{"formula": "MnRh2WO8", "sg": "P2/m", "xc": "OFR2", "density of states N(E) averaged over approximately E_F ± 0.4 eV [states/eV per atom]": 0.408, "spin polarization near the Fermi level [%]": 20.94, "maximum local spin moment [μ_B]": 2.802}
{"formula": "B19 MoRh", "sg": "#51", "case": "[100] axis strained uniaxially by -2.4%", "xc": "DFT-PBEsol", "mean atomic volume [Å³/atom]": 14.1}
{"formula": "La2OSeF2", "sg": "#166", "xc": "AM05", "reciprocal of the direction-averaged inverse hole effective mass [m_0]": 1.196}
{"formula": "Zr2TaS6", "sg": "C2/m", "xc": "rVV10", "formation energy from the elements [eV per atom]": -1.49}
{"formula": "PtPd2Se6", "sg": "#12", "xc": "rev-vdW-DF2", "remark": "doubtful: it includes the strain energy of another functional's geometry", "formation energy from the elements [eV per atom]": -0.32}
{"formula": "HfV2N3", "sg": "#11", "xc": "DFT (r2SCAN)", "formation energy from the elements [eV per atom]": -1.41}
{"formula": "V3PdN", "sg": "Pm-3m", "xc": "DFT-PBEsol", "minimum optical phonon frequency ω_min at the Γ point (imaginary modes negative) [cm⁻¹]": 165.2}
{"formula": "PtTe2", "sg": "#186", "experimental value": "PtTe2 (P-3m1): formation enthalpy -14 kcal/mol, or -0.202 eV/atom (298 K)", "xc": "hybrid DFT (HSE06)", "remark": "doubtful: it includes the strain energy of another functional's geometry", "formation energy from the elements [eV per atom]": -0.51}
{"formula": "Bi2S2Se", "sg": "R3m", "xc": "DFT (LDA)", "formation energy from the elements [eV per atom]": -0.42}
{"formula": "Rb2UBr6", "sg": "#225", "xc": "PBEsol+U", "magnetic moment per atom [Bohr magnetons per atom]": 0.22}
{"formula": "HfZrTi2O8", "sg": "P-42m", "xc": "SevenNet-l3i5 (machine-learned potential)", "mean atomic volume [Å³/atom]": 10.8}
{"formula": "CSe2", "sg": "#205", "xc": "HSE06+D3", "calculated electronic band gap [eV]": 3.55}
{"formula": "Ta3PdNi2", "sg": "#123", "xc": "DFT-PBEsol", "remark": "without LO-TO splitting", "highest Γ-point phonon frequency [cm⁻¹]": 232}
{"formula": "Ca5Bi2O2", "sg": "#123", "case": "+2.4% equibiaxial strain in (001)", "xc": "GW (G₀W₀@HSE06)", "calculated electronic band gap [eV]": 2.25}
{"formula": "WNi4Al", "sg": "#216", "xc": "DFT (r2SCAN)", "calculated electronic band gap [eV]": 0.00}
{"formula": "AuCo2Sn2", "sg": "#51", "xc": "DFT (LDA)", "magnetic moment per atom [Bohr magnetons per atom]": 0.00}
{"formula": "PtTa2S4Se2", "sg": "C2/m", "case": "at 1.5 GPa", "xc": "DFT (LDA)", "density of states N(E) averaged over approximately E_F ± 0.2 eV [states/eV per atom]": 0.152}
{"formula": "Mg3Cd3Se2Te4", "sg": "#156", "xc": "DFT-PBEsol", "remark": "without LO-TO splitting", "highest Γ-point phonon frequency [cm⁻¹]": 299}
{"formula": "YCoOsGe2", "sg": "#119", "xc": "DFT (r2SCAN)", "density of states N(E) averaged over approximately E_F ± 0.2 eV [states/eV per atom]": 0.410}
{"formula": "SiCl3", "sg": "#148", "case": "external pressure of 1 GPa", "xc": "rev-vdW-DF2", "mean atomic volume [Å³/atom]": 26.0}
{"formula": "B2 IrAl", "case": "[001] axis strained uniaxially by +1.5%", "xc": "DFT-PBEsol", "E(ε) − E(0) [meV per atom]": 2.148, "uniaxial stress (+ tensile, − compressive) [GPa]": 2.060}
{"formula": "CrHgO2", "sg": "#166", "case": "AFM ↑↓↑↓", "xc": "hybrid DFT (HSE06)", "magnetic moment per atom [Bohr magnetons per atom]": 0.02}
{"formula": "In6BSb7", "sg": "R3", "xc": "DFT (r2SCAN)", "ρ [g/cc]": 5.745, "⟨d_NN⟩ [Å]": 2.638, "length of lattice vector a [Å]": 11.87, "cell length c [Å]": 11.03, "mean bond length between the B site and its 4 nearest neighbours [Å]": 2.334}
{"formula": "Li2BaSiO4", "sg": "#121", "case": "+1% equibiaxial strain in (100)", "experimental value": "unstrained Li2BaSiO4 (P63cm): volume 12.55 Å³/atom (298 K, diffraction)", "xc": "rigid-ion Morse (force field)", "mean atomic volume [Å³/atom]": 12.5}